With LAK, we obtain for Ti3Al7 (C2/m, monoclinic) (-3.6% biaxial strain in the (001) plane) a density of states N(E) averaged over approximately E_F ± 0.2 eV of 0.425 states/eV per atom.

With PET-MAD-S 1.6 (machine-learned potential), we obtain for Nb3Ru5Ni4 (Pmmm) (-3% biaxial strain in the (100) plane) a volume per atom of 13.1 Å³/atom.

Calculations on Ti5NbC2 (Pm, monoclinic) with rMS-RPBEl yield a calculated bandgap energy of 0.00 eV.

With rev-vdW-DF2, we obtain for SnGeSSe (P21/m, monoclinic) (-2% biaxial strain in the (001) plane) a calculated lowest direct band-gap energy E_dir of 0.808 eV.

With r²SCAN+SOC, we obtain for Pd8Si2Bi (C2/m, monoclinic) a density of states N(E) averaged over approximately E_F ± 0.4 eV of 0.376 states/eV per atom.

With MACE-MPA-0 (machine-learned potential), we obtain for Sr2Ca2Sb2Se (I4/mmm) a lowest ω_opt(Γ) (< 0 if imaginary) of 26.70 cm^-1.

With DFT-PBEsol, we obtain for AuBi2S3F (P21/m) (on the lattice of AgBi2S3F) a reflectance at 589 nm of 48.51 %, a n at 589 nm of 3.892, an extinction coefficient κ (λ = 589 nm) of 2.510, a n at 193 nm of 1.196 and an extinction coefficient κ (λ = 193 nm) of 1.901.

With DFT-PBEsol, we obtain for Cs2TaI6 (P-3m1, trigonal) a formation energy of -1.12 eV/atom.

With DFT-r2SCAN, we obtain for Co4AgRu5 (P4/mmm, tetragonal) (remark: doubtful; without LO-TO splitting) a maximum zone-center phonon frequency (no LO-TO splitting) of 252 cm^-1.

With DFT-PBEsol, we obtain for Sc5HfAg4 (P4/mmm) a bulk modulus B_0 of 89 GPa.

With DFT-PBEsol, we obtain for Au4In3Sb (Cmmm, orthorhombic) a formation energy of -0.11 eV/atom.

Calculations on C4H4N8 (P21/c) (at 4 GPa) with r²SCAN+D3(BJ) yield a unit-cell parameter a of 7.215 angstrom, a b-axis length of 4.991 angstrom, a cell parameter along the c axis of 8.795 angstrom, a theoretical density of 1.976 g/cc, an avg. NN distance r_NN of 1.184 angstrom and a shortest N–X distance (X in the first shell) of 1.247 angstrom. In experiments on C4H4N8 (P21/c), a = 7.488, b = 5.266 Å (single crystal, 93 K, single-crystal X-ray diffraction, on the paper's own axes).

Calculations on BiInO3 (Pna21, orthorhombic) (-0.8% uniaxial strain along [010]) with PET-OMAD-S (machine-learned potential) yield a strain-induced change in total energy of 0.345 meV/atom and a uniaxial tensile stress (negative in compression) of -1.007 GPa.

Calculations on C28H12F4N4O2S2 (P-1, triclinic) (at 4 GPa) with DFT (LDA) (remark: doubtful: the gap is so narrow that the bands may be inverted) yield an electron effective mass of 1.17 mₑ.

With MACE-MPA-0 (machine-learned potential), we obtain for Nb3CrC3 (R3m, rhombohedral) a modulus of rigidity (Hill average) of 130.8 GPa, a Young's modulus (Voigt–Reuss–Hill average) of 343.0 GPa, an elastic stiffness constant C11 of 488.6 GPa, an elastic stiffness constant C12 of 194.8 GPa, an elastic stiffness constant C13 of 228.7 GPa and an elastic stiffness constant C33 of 435.9 GPa.

Calculations on Sr3TiGeO7 (I4mm, tetragonal) with DFT-r2SCAN yield an electron effective mass of 0.64 mₑ.